Computed values

Sc4CoCu2Ga [R-3m] was studied in PET-OMat-S (machine-learned potential), where its ΔHf equals -0.40 eV/atom.
ZnAg4La5 [P4/mmm, No. 123] was studied in PET-OMAD-S (machine-learned potential) (remark: doubtful: it relaxed to a cell whose proportions differ from the given one's by over 8%), where its elastic stiffness coefficient c44 equals 20.12 GPa and its Poisson's ratio νH in the Hill approximation equals 0.404.
Within vdW-DF-cx, InPd5 [Cmmm, No. 65] (+2.4% [010]/[100] shear strain) is found to have a mean density of states in a window of roughly ±0.2 eV centred on EF of 0.897 states/eV per atom.
B2 YAs was studied in PBEsol, where its atomic volume equals 22.0 Å^3/atom. In the lab, YAs (Fm-3m) shows a volume of 24.21 Å³/atom (diffraction).
Ga3N2As [R3, No. 146] was studied in LAK (remark: doubtful: it includes the strain energy of another functional's geometry), where its ΔHf equals -0.28 eV/atom.
ordered Cd0.4Zn0.6Se [I-4m2, No. 119] ((001) plane strained biaxially by +3.6%) was studied in SevenNet-0 (machine-learned potential), where its strain-induced change in total energy equals 10.24 meV atom⁻¹ and its average in-plane stress (tensile positive) equals 1.751 GPa.
ordered Cd0.6Hg0.4S [Imm2, No. 44] was studied in HSE06, where its computed energy band gap equals 1.30 eV.
Within MS-B86bl, Sn2Te3 [R-3m] (+3% biaxial strain in the (0001) plane) is found to have a mean density of states in a window of roughly ±0.2 eV centred on EF of 0.506 states/eV per atom.
MgCdSc3Ag [I4/mmm] (+2% biaxial strain in the (110) plane, other dimensions held) was studied in r²SCAN+SOC, where its mean density of states in a window of roughly ±0.4 eV centred on EF equals 0.895 states/eV per atom.
Within PBEsol, WTi2ZrC4 [C2/m, No. 12] is found to have an atomic volume of 10.6 Å^3/atom.
Zr3MoRu2Si3 [Amm2] (-0.5% uniaxial strain along [001]) was studied in r2SCAN, where its atomic volume equals 16.1 Å^3/atom.
Within r²SCAN+SOC, Sn7Nb10 [P-31m, No. 162] is found to have a ΔHf of -0.13 eV/atom.
Within PET-OMAD-S+D3(BJ) (machine-learned potential), O [Cmcm, No. 63] (remark: doubtful: it relaxed to a cell whose proportions differ from the given one's by over 8%) is found to have an atomic volume of 13.2 Å^3/atom.
Within CHGNet 0.3.0 (machine-learned potential), PtSeO4 [Cmcm, No. 63] (remark: without LO-TO splitting) is found to have a maximum zone-center phonon frequency (no LO-TO splitting) of 678 cm⁻¹.
Co2Cu3In5 [P3m1] (at 16 GPa) was studied in PBEsol (remark: doubtful: the run may have ended in a false, metastable or unconverged electronic or spin state), where its mean density of states in a window of roughly ±0.2 eV centred on EF equals 0.567 states/eV per atom, its spin polarization around the Fermi energy equals -12.18 % and its largest atomic spin magnetic moment equals 0.855 μB.
Within r2SCAN, Hf3ZrSb4O2 [Amm2] is found to have an atomic volume of 33.1 Å^3/atom.
Within HSE12s, ε-SnAg3 [Pmmn, No. 59] is found to have a mean density of states in a window of roughly ±0.2 eV centred on EF of 0.210 states/eV per atom.
Within vdW-DF2, IrSr6O [P-31m, No. 162] (+1.6% axial strain in the [0001] direction) is found to have an atomic volume of 40.0 Å^3/atom.
Within r²SCAN+rVV10, ZrSn2S3Te3 [P3m1, No. 156] (+1.6% axial strain in the [11-20] direction) is found to have a mean density of states in a window of roughly ±0.2 eV centred on EF of 0.194 states/eV per atom, a strain-induced change in total energy of 1.624 meV atom⁻¹ and a σ_uniaxial (tensile > 0) of 1.171 GPa.
ordered MgTiIrIn0.5Al0.5 [P-4m2, No. 115] ((001) plane strained biaxially by -1%) was studied in WC, where its directionally averaged hole effective mass (harmonic mean) equals 0.690 m₀.
Within PET-OMat-S (machine-learned potential), Pb7S5Se2 [R-3m, No. 166] is found to have an elastic stiffness coefficient c44 of 39.53 GPa, a Poisson's ratio νH in the Hill approximation of 0.276, a polycrystalline longitudinal elastic wave velocity vl of 3.292 km s⁻¹, a transverse sound velocity vt of the polycrystalline aggregate of 1.831 km s⁻¹ and a Debye temperature (elastic) of 200.2 K.
Within SCAN+rVV10, TlAgO2 [R-3m, No. 166] ((11-20) plane strained biaxially by +2.4%) is found to have a mean density of states in a window of roughly ±0.2 eV centred on EF of 0.214 states/eV per atom and a mean Fermi speed of 2.261 10⁵ m/s.
SrRaSTe [P2/m, No. 10] (Pm ordering, 67% unlike pairs) was studied in r2SCAN, where its energy relative to the R3m ordering equals 40.56 meV atom⁻¹.
Within optB88-vdW, PtTiS2Se2 [P-3m1, No. 164] ((11-20) plane strained biaxially by -0.75%) is found to have a computed energy band gap of 0.00 eV.